HSE06@PBE run on Al4PAs3 in Pmm2, +1.5% biaxial strain in the (001) plane finished: calculated band gap = 1.95 eV
DFT (PBE) run on ZnGa2S4 in I-4, on the lattice of CdGa2S4 finished: calculated band gap = 1.78 eV
DFT-LDA run on tetragonal GeSiSn2 in P-4m2, No. 115, at 1.5 gigapascals finished: calculated band gap = 0.25 eV
rev-vdW-DF2 run on SnZnSe2 in R3m (remark: doubtful) finished: calculated band gap = 0.66 eV
GW (G₀W₀@PBE) run on MoSi2-type Al2Os, biaxial ε_∥ = +0.8%, (001) plane finished: calculated band gap = 0.76 eV
WC run on HgGeO3 in R32, -2% biaxial strain in the (0001) plane finished: calculated band gap = 0.00 eV
DFT (PBE) run on monoclinic CoGe2Re in P2_1, No. 4, at the lattice parameters of ReCoSi2 finished: calculated band gap = 0.00 eV
HSE06@PBE run on rhombohedral F2H2InLi in R3m, No. 160, at 4 gigapascals finished: calculated band gap = 3.22 eV
DFT (PBE) run on monoclinic dichromium pentafluoride in C2/c, No. 15 finished: calculated band gap = 0.33 eV
HSE06@PBE run on hexagonal magnesium monosulfide in P6_3mc, No. 186, at 3 gigapascals finished: calculated band gap = 4.74 eV
HSE06@PBE run on cubic Br12CdCs4Pb3 in Im-3m, No. 229, biaxial ε_∥ = -1.2%, (001) plane finished: calculated band gap = 2.11 eV
r²SCAN+rVV10 run on monoclinic AlAsGaN in Pm, No. 6 finished: calculated band gap = 0.00 eV
r2SCAN meta-GGA run on kyanite (Al2SiO5) in P-1, +3% uniaxial strain along [001], other dimensions held finished: calculated band gap = 6.26 eV [expt.: unstrained Al2SiO5 (kyanite, P-1): band gap 9.4 eV (300 K, normal-incidence specular reflectance)]
DFT-LDA run on trigonal CdCo2O6Si in P-3m1, No. 164 finished: calculated band gap = 0.00 eV
DFT-LDA run on monoclinic Mo2S3Te5W2 in Pm, No. 6, +1.5% [100] uniaxial strain, lateral dimensions fixed finished: calculated band gap = 0.55 eV
HSE06@PBE run on rhombohedral Al2O6SrZr in R32, No. 155 finished: calculated band gap = 5.52 eV
DFT (PBE) run on hexagonal C4Mo2TaW in P-6m2, No. 187 finished: calculated band gap = 0.00 eV
GW (G₀W₀@LDA) run on tetragonal H2KLiS2 in P-4m2, No. 115 finished: calculated band gap = 4.95 eV
WC run on BrCdI, nanosheet, under an in-plane biaxial strain of -0.8% finished: calculated band gap = 2.62 eV
HSE06+D3(BJ)-ATM run on Na2MgC2O6 in R-3 finished: calculated band gap = 6.45 eV
DFT-LDA run on MgZn3O4 in P3m1, +2% biaxial strain in the (0001) plane, other dimensions held finished: calculated band gap = 1.10 eV [expt.: MgZn3O4 (alloy, P63mc): band gap 3.83 eV (film, optical absorption)]
HSE06@PBE run on 8H-carborundum, biaxial ε_∥ = -1.5%, (10-10) plane finished: calculated band gap = 2.60 eV [expt.: unstrained SiC (8H, P63mc): band gap 2.86 eV (indirect, exciton gap)]
GLLB-SC run on hexagonal GST147 in P-3m1, No. 164, biaxial ε_∥ = +2%, (0001) plane finished: calculated band gap = 0.29 eV [expt.: GeSb4Te7 (amorphous): optical gap 0.5 eV (film, optical transmission)]
DFT-LDA run on trigonal SSeZn2 in P3m1, No. 156 finished: calculated band gap = 1.30 eV